Crystal & Symmetry & Functional & Result & observed \\
\hline
Mg4SnS6 & Cc & HSE06 hybrid DFT & computed direct band gap 3.45 eV; computed SOC-corrected band gap 3.43 eV; computed lowest direct energy gap with spin–orbit effects 3.44 eV & - \\
LiCaUS4 & Imma & HSE06 hybrid DFT & computed direct band gap 2.42 eV & - \\
Tl2CdUS4 & P2/m & HSE06 hybrid DFT & computed direct band gap 2.18 eV & - \\
Rb2KAlCl6 & Fm-3m & HSE06 hybrid DFT & computed direct band gap 6.19 eV; computed SOC-corrected band gap 6.16 eV & - \\
K9Eu3Si12O32F2 & P-1 & HSE06 hybrid DFT & computed direct band gap 4.07 eV & - \\
Cd(CH4N2S)2(SCN)2 & P-1 & HSE06 hybrid DFT & computed direct band gap 4.78 eV; computed SOC-corrected band gap 4.64 eV & - \\
K3CdMn2F9 & P-3m1 & HSE06 hybrid DFT & computed direct band gap 4.19 eV & - \\
Ba2Cu2VF12 & P-1 & r2SCAN+U & computed direct band gap 0.95 eV & - \\
cubic spinel Zn2GeO4 & Fd-3m & HSE06 hybrid DFT & computed direct band gap 3.47 eV; computed SOC-corrected band gap 3.46 eV & Zn2GeO4 (R-3): band gap 4.4 eV (powder, diffuse reflectance), band gap 4.68 eV \\
BaAs2O6 & P-31m & HSE06 hybrid DFT & computed direct band gap 5.75 eV; computed SOC-corrected band gap 5.46 eV & - \\
CsLaSnBr6 & P312 & HSE06 hybrid DFT & computed direct band gap 4.10 eV; computed SOC-corrected band gap 3.90 eV; computed lowest direct energy gap with spin–orbit effects 3.90 eV & - \\
C15H17NO & P21 & r2SCAN+rVV10 & computed direct band gap 3.92 eV & - \\
K2MoO3(SeO3) & P21/c & r2SCAN meta-GGA & computed direct band gap 3.83 eV & - \\
HgZn2Te3 & Cc & GW (G₀W₀@r2SCAN) & computed direct band gap 1.56 eV; spectral weight of the quasiparticle peak at the VBM 0.77; CBM quasiparticle weight Z 0.79; computed SOC-corrected band gap 1.30 eV; computed lowest direct energy gap with spin–orbit effects 1.30 eV & - \\
RbAl3P6O20 & C2221 & r2SCAN meta-GGA & computed direct band gap 6.39 eV & - \\
Cs3Li2PuCl9 & P-3m1 & HSE06 hybrid DFT & computed direct band gap 2.05 eV & - \\
CsBaP3 & C2/m & HSE06 hybrid DFT & computed direct band gap 1.45 eV; computed SOC-corrected band gap 1.29 eV & - \\
IrSbSe & P21/c & r2SCAN meta-GGA & computed direct band gap 1.02 eV; computed SOC-corrected band gap 0.44 eV & - \\
Cs2K3CuSb2 & R-3m & HSE06 hybrid DFT & computed direct band gap 1.87 eV; computed SOC-corrected band gap 1.58 eV; computed lowest direct energy gap with spin–orbit effects 1.72 eV & - \\
Tl2SeCl6 & Fm-3m & HSE06 hybrid DFT & computed direct band gap 3.28 eV; computed SOC-corrected band gap 3.03 eV; computed lowest direct energy gap with spin–orbit effects 3.26 eV & - \\
FeP4O11 & P-1 & HSE06 hybrid DFT & computed direct band gap 3.96 eV & - \\
C8H17BrN2 & P21 & HSE06 hybrid DFT & computed direct band gap 6.14 eV; computed SOC-corrected band gap 6.05 eV & - \\
Ca2CeMoO6 & P21/c & HSE06 hybrid DFT & computed direct band gap 1.49 eV & - \\
Rb6CdF8 & Fm-3m & HSE06 hybrid DFT & computed direct band gap 6.51 eV; computed SOC-corrected band gap 6.47 eV & - \\